Simulation summary

With RS-DDH, we obtain for Cs5HBr3F (space group #8) a theoretical band gap of 5.75 eV. With HSE06 hybrid DFT, we obtain for W3Mo (space group Immm) a theoretical band gap of 0.00 eV. Calculations on ordered In0.6Ga0.2Al0.2N (space group #160) with DFT (PBEsol) yield a theoretical band gap of 0.21 eV. With HISS, we obtain for BaAcO2I (space group I4mm) a theoretical band gap of 5.00 eV. Calculations on Ca4N2HI (space group #166) with PBE0+SOC yield a theoretical band gap of 3.39 eV. Calculations on Ca2GeP2 (space group Cmc21) with HSEsol yield a theoretical band gap of 0.64 eV. With HSE06+D3(BJ), we obtain for Hf3SSe4Te (space group #156) a theoretical band gap of 0.00 eV. With DFT (PBEsol), we obtain for Al4NAs2Bi (space group I-4) a theoretical band gap of 0.00 eV. With HSEsol, we obtain for Nb4N5 (space group I4/m) (+1.6% biaxial strain in the (001) plane) a theoretical band gap of 0.00 eV. With DFT (PBEsol), we obtain for CsRb2K3TeS2Se3 (space group P1) a theoretical band gap of 0.77 eV. Calculations on Y4Ti4Ga3Ge (space group #107) (on the lattice of Y4Ti4Si3Ge) with HSE06 hybrid DFT yield a theoretical band gap of 0.00 eV. Calculations on HfSe2Br2 (space group C2/m) with GW (G₀W₀@HSE06) yield a theoretical band gap of 2.66 eV. With r2SCAN meta-GGA, we obtain for CrVO4-type gallium(III) phosphate a theoretical band gap of 4.11 eV. Measurements on GaPO4 (P3121) find a band gap of 7.1 eV. With HSE06 hybrid DFT, we obtain for Ga3PAsSb (space group #20) (on the lattice of Al3PAsSb) a theoretical band gap of 1.29 eV. Calculations on Na4BaAs2 (space group #166) with B3PW91 yield a theoretical band gap of 1.49 eV. Calculations on titanium orthosilicate (space group #82) (+3% biaxial strain in the (001) plane, other dimensions held) with DFT-LDA yield a theoretical band gap of 3.76 eV. Calculations on ordered Ga0.25Al0.75As0.75Sb0.25 (space group #156) (+2.4% biaxial strain in the (0001) plane) with WC (remark: doubtful: the gap is so narrow that the bands may be crossed or inverted) yield a theoretical band gap of 0.04 eV. With DD-RSH-CAM+SOC, we obtain for Rb2NaLi3H6 (space group C2) a theoretical band gap of 5.12 eV. Calculations on ordered In0.25Al0.75As0.75P0.25 (space group #6) with TASK yield a theoretical band gap of 2.01 eV. With HISS, we obtain for VW2C2N (space group #38) (on the lattice of NbW2C2N) a theoretical band gap of 0.00 eV. With evGW0@r²SCAN, we obtain for ordered Cs0.5Li0.5I (space group #129) a theoretical band gap of 5.91 eV. With BLYP, we obtain for Zn2SnSiN4 (space group I-4) a theoretical band gap of 1.33 eV. Calculations on cadmium(II) telluride with HSE06 hybrid DFT yield a theoretical band gap of 1.52 eV. When CdTe (F-43m) is measured, the band gap is 1.5 eV (bulk). With HSE06 hybrid DFT, we obtain for AlB4P3As2 (space group #160) (at 6 GPa) a theoretical band gap of 0.63 eV. With HISS, we obtain for ordered Cd0.25Mg0.25Zn0.5Te (space group #82) a theoretical band gap of 2.61 eV. With TASK, we obtain for SrCa5As3At3 (space group #8) (at 6 GPa) a theoretical band gap of 2.29 eV. With HSE12s, we obtain for YPd6Al (space group #123) a theoretical band gap of 0.00 eV. Calculations on Ba3Ta2O8 (space group #166) with HSE06 hybrid DFT yield a theoretical band gap of 6.06 eV. With HSE03, we obtain for AlB2-type zirconium boride (space group #191) a theoretical band gap of 0.00 eV. With rSCAN, we obtain for AgAuIn2 (space group P-3m1) a theoretical band gap of 0.00 eV. With vdW-DF-cx+SOC, we obtain for TiNbS3Se (space group Cm) a theoretical band gap of 0.00 eV. With HSE06 hybrid DFT, we obtain for Hf5BN4 (space group I4/m) (at 3 GPa) a theoretical band gap of 0.00 eV.